First-principles data

As measured, unstrained Al2EuSi2 (P-3m1) has a saturation moment per atom of 1.4 μB (single crystal, in a saturating field, 2 K, SQUID magnetisation). Calculations on Al₂EuSi₂ (space group P3̄m1, no. 164) (+1.5% uniaxial strain along [0001], other dimensions held) with r2SCAN meta-GGA yield a net magnetization of 1.4 μB/atom.

Calculations on Bi2FeAlO6 (space group P4/mmm) (at 4.5 GPa) with optB88-vdW (remark: doubtful) yield a net magnetization of 0.2 μB/atom.

In the lab, MnPtGa (P63/mmc) shows a net moment of 1.1 μB/atom (saturated by a field of about 0.5 T along c, from 2 to 50 K, by magnetometry, on a single crystal). Calculations on hexagonal MnPtGa (space group P63/mmc) (spins ferromagnetic) with r2SCAN meta-GGA yield a net magnetization of 1.4 μB/atom.

With DFT (PBE), we obtain for a 2D sheet of S₈Sn₃V (+1.5% biaxial strain in its plane) (remark: doubtful: the cells may be in different spin or electronic states, so their differences needn't come from the stated change) a net magnetization of 0.1 μB/atom.

With PBE+U, we obtain for Gd2Ru5In9 (space group I4/mmm) a net magnetization of 0.0 μB/atom.

Calculations on FeNO₂Sr (space group P4/mmm, no. 123) (at 7.5 GPa) with r2SCAN meta-GGA yield a net magnetization of 0.5 μB/atom.

With DFT (PBEsol), we obtain for FePd₂Pt (space group Fm3̄m, no. 225) (at 8 GPa) a net magnetization of 0.9 μB/atom.

Calculations on NaMgNdHg (space group F-43m) with DFT (PBEsol) (remark: not the ground state) yield a net magnetization of 1.0 μB/atom.

With MS2, we obtain for O₈TiV₃ (space group C2/m, no. 12) (+1.5% shear strain between [100] and [010]) a net magnetization of 0.2 μB/atom.

With PBE+U, we obtain for Eu5Ge2Bi2 (space group Cmce) a net magnetization of 4.0 μB/atom.

With DFT (PBE), we obtain for Co₃Ni₂Ru (space group P3m1, no. 156) (on the lattice of RuRh2Co3) a net magnetization of 1.0 μB/atom.

Calculations on CoNbZr₂ (space group I4̄2m, no. 121) with DFT (PBE) yield a net magnetization of 0.0 μB/atom.

Calculations on HgMn₂Si (space group P4/mmm, no. 123) with r2SCAN meta-GGA yield a net magnetization of 1.4 μB/atom.

With PBE+U, we obtain for a 2D sheet of CdCl₄Mn (-1% uniaxial strain in its plane, at right angles to a shortest lattice vector) a net magnetization of 0.8 μB/atom.

With DFT (PBE), we obtain for Rb2HgCrF6 (space group Fm-3m) a net magnetization of 0.2 μB/atom.

When unstrained B2Ho (P6/mmm) is measured, the saturation moment per atom is 3.003 μB (single crystal, 2 K, SQUID magnetization at 5 T along the easy axis). With PBE+U, we obtain for B₂Ho (space group P6/mmm, no. 191) (+2% biaxial strain in the (0001) plane, other dimensions held) a net magnetization of 1.4 μB/atom.

With LAK, we obtain for O₆RuSr₂Ta (space group P4/mmm, no. 123) a net magnetization of 0.1 μB/atom.

Calculations on AuPdNi2 (space group I-4m2) with DFT (PBE) yield a net magnetization of 0.4 μB/atom.

With DFT (PBEsol), we obtain for BiNiO₆Sc₂ (space group R3, no. 146) a net magnetization of 0.1 μB/atom.

Calculations on AgCo (space group Pm3̄m, no. 221) with DFT-LDA yield a net magnetization of 0.9 μB/atom.

Calculations on ordered Ti₂Mg₀.₅Zn₀.₅S₄ (space group F4̄3m, no. 216) (on the lattice of Sc4MgZnS8) with DFT (PBEsol) (remark: doubtful) yield a net magnetization of 0.2 μB/atom.

Calculations on Co₄Ru₅V (space group P4/mmm, no. 123) with r2SCAN meta-GGA yield a net magnetization of 1.2 μB/atom.

With DFT (PBE), we obtain for AlCo₂W (space group Fm3̄m, no. 225) a net magnetization of 0.5 μB/atom.

With r2SCAN meta-GGA, we obtain for Cl₆K₃MnNa (space group R3̄c, no. 167) (spins ferromagnetic) a net magnetization of 0.5 μB/atom.